rVV10 gives body-centered cubic barium a C$_{33}$ of 13.3 GPa, a C$_{44}$ of 11.2 GPa and a C$_{66}$ of 11.2 GPa. Experiment gives it a C44 of 9.5 GPa (300 K, inelastic neutron scattering).
r2SCAN+D4 gives Rh$_2$SnTi (I4/mmm, No. 139) a V/N of 15 A^3/atom.
GGA-PBE predicts that calcium metavanadate (CaV$_2$O$_6$) (C2/m, No. 12) (remark: it relaxed far from the starting structure) has a V/N of 16 A^3/atom.
B3LYP gives Cs2HgCl4 (Pnma) a calculated E$_g$ of 4.6 eV.